Computed values

A Fe_Ni center in Ru2NiCu (P2/m, #10) (substitution level 1/8) was studied in r2SCAN meta-GGA, where its N(E) within ~0.4 eV of EF equals 1.151 states/eV per atom, its spin polarization near EF equals 2.66 %, its total magnetic moment per cell equals 6.952 μ_B and its maximum local spin moment equals 3.142 μ_B.

O substituting for N (next to 6 Nb) in HfTa2Nb3N6 (P-6m2) (1 in 24) was studied in BEEF-vdW, where its N(E) within ~0.4 eV of EF equals 0.208 states/eV per atom.

A Zn_Mg center in MgCoAs (Pnma, #62) (substitution level 1/8) was studied in DFT (PBEsol), where its N(E) within ~0.4 eV of EF equals 0.590 states/eV per atom, its spin polarization near EF equals 2.86 %, its total magnetic moment per cell equals 1.426 μ_B and its maximum local spin moment equals 0.194 μ_B.

Within DFT (PBEsol), a neutral V_N center in Sr4Au2N (I4/mmm, #139) (calculated in a cell of 35 atoms) is found to have a N(E) within ~0.4 eV of EF of 0.523 states/eV per atom.

Ru4BeSn7 (Cm, #8) (middle dopant–dopant configuration) was studied in DFT (PBEsol), where its N(E) within ~0.4 eV of EF equals 0.616 states/eV per atom.

Within mBEEF, La4Si2Sb (I-42d, #122) is found to have a N(E) within ~0.4 eV of EF of 0.717 states/eV per atom.

CuAu-type NiPt was studied in HSE06 hybrid DFT, where its N(E) within ~0.4 eV of EF equals 0.357 states/eV per atom, its spin polarization near EF equals -38.19 % and its maximum local spin moment equals 1.250 μ_B. Experimentally, Ni0.5Pt0.5 (alloy, Fm-3m) has an ordered moment of 0.28 μB (for Ni, magnetic diffuse neutron scattering).

Within HSE06 hybrid DFT, a neutral V_Te center in La6IrTe2 (P31m, #157) (calculated in a cell of 27 atoms) is found to have a N(E) within ~0.4 eV of EF of 0.901 states/eV per atom.

Ca5Ir3O12 (P-62m, #189) was studied in optB88-vdW, where its N(E) within ~0.4 eV of EF equals 0.531 states/eV per atom.

Within DFT (PBEsol), a Ni_Pd center (14-fold site) in Pd3B (Pnma, #62) (substitution level 1/24) is found to have a N(E) within ~0.4 eV of EF of 0.416 states/eV per atom.

A neutral V_Al center in NiCu2Al (Cm, #8) (calculated in a cell of 36 atoms) was studied in r2SCAN+rVV10, where its N(E) within ~0.4 eV of EF equals 0.523 states/eV per atom.

A neutral V_Y center in Y2PtNi3Si4 (P-4m2, #115) (calculated in a cell of 30 atoms) was studied in HISS, where its N(E) within ~0.4 eV of EF equals 0.357 states/eV per atom.